{"formula": "Ca24AuHf3O32", "sg": "P4/mmm, tetragonal", "xc": "r2SCAN", "bulk modulus K [GPa]": 108}
{"formula": "Lu11Y12ZrO26(O2)11", "sg": "P1, triclinic", "xc": "r2SCAN", "bulk modulus K [GPa]": 165}
{"formula": "Y7Cu16MnO32", "sg": "C2, monoclinic", "xc": "r²SCAN+U", "bulk modulus K [GPa]": 168}
{"formula": "CaLaCrMoO6", "sg": "Pc, monoclinic", "xc": "r²SCAN+U", "bulk modulus K [GPa]": 186}
{"formula": "Y2TiN", "sg": "Immm, orthorhombic", "xc": "r²SCAN+rVV10", "bulk modulus K [GPa]": 82}
{"formula": "Sc2NiAl8", "sg": "P4/mmm, tetragonal", "xc": "r2SCAN", "bulk modulus K [GPa]": 101}
{"formula": "Zr2GaSb3", "sg": "P-4m2, tetragonal", "xc": "r²SCAN+rVV10", "bulk modulus K [GPa]": 101}
{"formula": "Cu6ZnO8", "sg": "Fm-3m, cubic", "xc": "r2SCAN", "bulk modulus K [GPa]": 152}
{"formula": "NaCu9Si3", "sg": "C2/m, monoclinic", "xc": "r2SCAN", "bulk modulus K [GPa]": 129}
{"formula": "Bi2SeS2", "sg": "R-3m, rhombohedral", "xc": "r²SCAN+D4", "bulk modulus K [GPa]": 32}
{"formula": "Ca16Zr15WO48", "sg": "P-1, triclinic", "xc": "PBEsol", "bulk modulus K [GPa]": 161}
{"formula": "Zn2GaV3O11", "sg": "P-1", "xc": "r2SCAN", "bulk modulus K [GPa]": 137}
{"formula": "Ba3SiO5 (tribarium silicate)", "sg": "I4/mcm, tetragonal", "xc": "r2SCAN", "bulk modulus K [GPa]": 83}
{"formula": "PbSi7N10", "sg": "Pc, monoclinic", "xc": "r2SCAN", "bulk modulus K [GPa]": 171}
{"formula": "Zr2TiN3", "sg": "Immm", "xc": "r2SCAN", "bulk modulus K [GPa]": 265}
{"formula": "Fe2B2O5", "sg": "P-1", "xc": "r²SCAN+U", "bulk modulus K [GPa]": 130}
{"formula": "CdCN2", "sg": "I-42d", "xc": "r2SCAN", "bulk modulus K [GPa]": 47}
{"formula": "Bi2Al4O9", "sg": "Pbam", "xc": "r2SCAN", "bulk modulus K [GPa]": 122, "experiment": "bulk modulus 122 GPa (synchrotron powder XRD in diamond anvil cell)"}
{"formula": "ilmenite-type zinc metastannate", "xc": "r2SCAN", "bulk modulus K [GPa]": 170}
{"formula": "Ba3Lu2O6", "sg": "I4/mmm", "xc": "r²SCAN+rVV10", "bulk modulus K [GPa]": 100}
{"formula": "YPdGa", "sg": "Pnma", "xc": "r2SCAN", "bulk modulus K [GPa]": 103}
{"formula": "Ge2SeS", "sg": "Pmc2_1, orthorhombic", "xc": "r²SCAN+rVV10", "bulk modulus K [GPa]": 30}
{"formula": "CaTa11N12", "sg": "R32, rhombohedral", "xc": "r2SCAN", "bulk modulus K [GPa]": 321}
{"formula": "Zr4C3", "sg": "C2/m, monoclinic", "xc": "r2SCAN", "bulk modulus K [GPa]": 176}